Within DFT-HSE06, In_Ge in orthorhombic YAlGeO5 in Pbam (1 in 4) is found to have a calculated widest gap near the Fermi level of 4.687 eV, a calculated gap between filled and empty levels of 0.000 eV, a net spin moment of the cell of 1 μB and a largest spin moment on one atom of 0.218 μB.
Te substituting for P in RbZnP in P-6m2 (1 in 12) was studied in PBEsol+U, where its calculated widest gap near the Fermi level equals 0.765 eV and its calculated gap between filled and empty levels equals 0.000 eV.
Within DFT-r2SCAN, neutral Vac_Zn (site 1 of 3) in orthorhombic Mg2Zn5O7 in Imm2 (28-atom cell) is found to have a calculated widest gap near the Fermi level of 1.494 eV and a calculated gap between filled and empty levels of 0.000 eV.
Within DFT-HSE06, a neutral Al vacancy (site 5 of 6) in Al2O3 in Pm (30-atom cell) is found to have a calculated widest gap near the Fermi level of 4.091 eV, a calculated gap between filled and empty levels of 1.232 eV, a net spin moment of the cell of 3 μB and a largest spin moment on one atom of 0.750 μB. When undoped Al2O3 (phase not stated) is measured, the band gap is 8.8 eV (approximate).
ZrTi2N2O3 in C2/m was studied in DFT-HSE06, where its calculated widest gap near the Fermi level equals 3.165 eV and its calculated gap between filled and empty levels equals 3.165 eV.
Neutral Vac_N (site 1 of 6) in orthorhombic GaAl7N8 in Amm2 (48-atom cell) was studied in DFT-HSE06, where its calculated widest gap near the Fermi level equals 2.065 eV, its calculated gap between filled and empty levels equals 1.309 eV, its net spin moment of the cell equals 1 μB and its largest spin moment on one atom equals 0.086 μB.
Li_Na in orthorhombic RbNa2AuO2 in Pnnm (1 in 16) was studied in DFT-PBEsol, where its calculated widest gap near the Fermi level equals 2.108 eV and its calculated gap between filled and empty levels equals 2.108 eV.
Within DFT-HSE06, monoclinic YInAl6N8 in Pm is found to have a calculated widest gap near the Fermi level of 3.237 eV and a calculated gap between filled and empty levels of 3.237 eV.
Within DFT-HSE06, monoclinic Cd7ZnS2Se6 in Pm is found to have a calculated widest gap near the Fermi level of 1.617 eV and a calculated gap between filled and empty levels of 1.617 eV.
Within DFT-PBEsol, tetragonal KLi2SbSe4 in I-42m is found to have a calculated widest gap near the Fermi level of 1.107 eV and a calculated gap between filled and empty levels of 1.107 eV.
monoclinic KVS2O8 in C2/m was studied in HSE03 (remark: doubtful), where its calculated widest gap near the Fermi level equals 2.514 eV.
Sn_Se in B3 BeSe (1 in 27) was studied in DFT-HSE06, where its calculated widest gap near the Fermi level equals 1.031 eV, its calculated gap between filled and empty levels equals 0.000 eV, its net spin moment of the cell equals 2 μB and its largest spin moment on one atom equals 0.357 μB. As measured, undoped BeSe (adamantine, F-43m) has a band gap of 4.3 eV (300 K).
Neutral Vac_Te (site 7 of 9) in a sheet of Bi3InSb2Te9 (30-atom cell) was studied in HISS, where its calculated widest gap near the Fermi level equals 0.797 eV and its calculated gap between filled and empty levels equals 0.797 eV.
Cr_In in roquesite (CuInS2) (1 in 8) was studied in HSEsol, where its calculated widest gap near the Fermi level equals 0.462 eV, its calculated gap between filled and empty levels equals 0.000 eV, its net spin moment of the cell equals 3 μB and its largest spin moment on one atom equals 3.199 μB. When undoped CuInS2 (I-42d) is measured, the band gap is 1.56 eV.
Within DFT-r2SCAN, K_Sr in tetragonal SrY2O4 in I41/amd (1 in 4) is found to have a calculated widest gap near the Fermi level of 4.161 eV and a calculated gap between filled and empty levels of 0.000 eV. As measured, undoped SrY2O4 (Pnma) has a band gap of 6.1 eV (vacuum-ultraviolet reflectance).
Within DFT-HSE06, neutral Ba_i in orthorhombic BaPbHf2O6 in Amm2 (30-atom cell) is found to have a calculated widest gap near the Fermi level of 1.215 eV and a calculated gap between filled and empty levels of 0.957 eV.